LC-ωPBE run on BiPO₄ in I4₁/amd finished: calculated minimum vertical band gap = 11.36 eV, 50th-percentile optical transition energy = 15.93 eV
HSE12 run on Ba₄SrCdN₂Bi₂ in Cmmm finished: calculated minimum vertical band gap = 0.542 eV
PET-OMAD-S (machine-learned potential) run on Mg4LaZn in Pmma finished: enthalpy of formation = -0.1 eV/atom
r2SCAN+rVV10 run on AgCu4NiSn2 in Pm, -1% biaxial strain in the (010) plane finished: DOS near E_F (about ±0.2 eV) = 0.359 states/eV per atom
GGA-PBEsol run on Cr₄Zn₂CN in P-3m1 finished: DOS near E_F (about ±0.2 eV) = 0.797 states/eV per atom, Voigt–Reuss–Hill shear modulus = 119.7 GPa, Young's modulus E in the Hill approximation = 297.4 GPa, elastic constant C11 = 350.3 GPa, elastic constant C12 = 71.36 GPa, elastic constant C13 = 141.7 GPa
r2SCAN-L run on Ni₄Au₃ in I4/mmm, nonmagnetic calculation finished: DOS near E_F (about ±0.4 eV) = 1.442 states/eV per atom
HSE run on α-cristobalite GeO2 in P41212, +2.4% biaxial strain in the (100) plane, other dimensions held finished: calculated minimum vertical band gap = 5.522 eV, directionally averaged hole effective mass (harmonic mean) = 2.816 m₀, E_strained − E_unstrained = 2.325 meV per atom, direction-averaged in-plane stress σ_ip (positive for tension) = 1.134 GPa [measured: unstrained GeO2 (rutile, P42/mnm): band gap = 4.68 eV (10 K, optical absorption)]
GGA-PBEsol run on RbLiGeF₆ in P312 finished: V/N = 15 Å³/atom
GW (G0W0 from HSE06) run on Ag₄C₄N₄Te₃S in Pm, biaxially strained by +3% in the (001) plane finished: calculated minimum vertical band gap = 3.297 eV, 50th-percentile optical transition energy = 7.164 eV
MS-B86bl run on PtTa₂Te₆ in C2/m finished: DOS near E_F (about ±0.2 eV) = 0.503 states/eV per atom
DD-PBE0 run on Ti4Rh4Sb3As in P-43m finished: calculated minimum vertical band gap = 1.078 eV, 50th-percentile optical transition energy = 3.421 eV
HSE run on Ti₃AlC₂ MAX phase, -3% biaxial (11-20) strain at constant perpendicular cell length finished: calculated band gap = 0.0 eV [measured: unstrained Ti3AlC2 (MAX phase, P63/mmc): band gap = 0 eV (a metal, no gap)]